As measured, Fe1 Se1 (P4/nmm) has a work function of 5.05 eV (on the (001) face, by laser photoemission, on a cleaved crystal). Within LDA, a two-dimensional crystal of Fe1 Se1 [P4/nmm] (2-layer slab) (remark: doubtful) is found to have a workfunction of 4.59 eV.
Au1 Pd3 [Fm-3m] was studied in PBE, where its ρ_calc equals 13.36 g/cm³, its mean nearest-neighbour (NN) spacing equals 2.752 angstrom, its cell length a equals 6.355 angstrom, its avg. distance from Au to its 8 NNs equals 2.752 angstrom and its avg. distance from Pd to its 8 NNs equals 2.752 angstrom.
Within vdW-DF-cx, the Ir1 Si2 Ti1 (010) surface [Pmc21] (d_slab = 13.9 Å) (remark: doubtful: it includes the strain energy of another functional's geometry) is found to have a surface energy of 2.07 J/m^2.
the Cd2 Se2 Te1 Zn1 (11-20) surface [P3m1] (d_slab = 6.6 Å) was studied in r2SCAN, where its calculated minimum vertical band gap equals 1.912 eV.
A sheet of MoSeTe [R3m] (3 layers) was studied in PBE+D3(BJ) (remark: doubtful), where its ionisation energy equals 5.35 eV.
Within LDA, H4NF Ih is found to have a calculated largest gap near EF of 6.027 eV and a calculated occupied-unoccupied gap of 6.027 eV.
The (010) surface of GeSi2N4 [P21/m] (4.5 Å film) was studied in PBE0@PBE, where its electron affinity equals 4.64 eV.
the In1 N5 Sc2 Y2 (010) surface [Immm] (d_slab = 4.7 Å) was studied in revTPSS, where its ionisation energy equals 3.49 eV.
The (11-20) surface of BiCu [P63/mmc] (4.4 Å film) was studied in WC, where its workfunction equals 4.06 eV.
A neutral Sc-site vacancy in thortveitite (Sc2Si2O7) [C2/m] (33-atom cell, chemical potentials of the pure elements) was studied in r2SCAN+rVV10 (remark: doubtful: it includes the strain energy of another functional's geometry), where its ΔEf equals 15.40 eV.
As measured, Ag (Fm-3m) has a mean surface energy of 1.14 J/m² (crystal-vapor). the Ag (100) surface [C2/m] (d_slab = 7.3 Å) was studied in EAM (force field), where its surface energy equals 1.08 J/m^2.
Within PBE, Nd1 Y1 [R-3m] (remark: not the ground state) is found to have an average volume per atom of 33.6 Å3/atom.
Within PBEsol, substitutional Lu on the La site (site 2 of 2) in cubic La2O3 (substituted fraction x = 1/16) is found to have a substitution energy of -0.03 eV.
Within PBE, ordered Sc0.25In0.25Al0.25Ga0.25N [Imma] (remark: doubtful: it includes the strain energy of another functional's geometry) is found to have an excess enthalpy over a mechanical mixture of Imma ScInAl2N4 and Imma ScInGa2N4 of 0.818 meV/atom.
Measurements on bulk CuAlTe2 (I-42d) find a band gap of 2.06 eV. Within WC, the (110) surface of CuAlTe2 [I-42d] (4.2 Å film) is found to have a calculated band gap of 1.71 eV.
P substituting for Se in 1T-PtSe2 [P-3m1] (8.33% P) was studied in vdW-DF-cx (remark: doubtful: the average over energy may be far from the value at the Fermi level itself, and can even change the other way), where its DOS within ~0.4 eV of EF equals 0.221 states/eV per atom.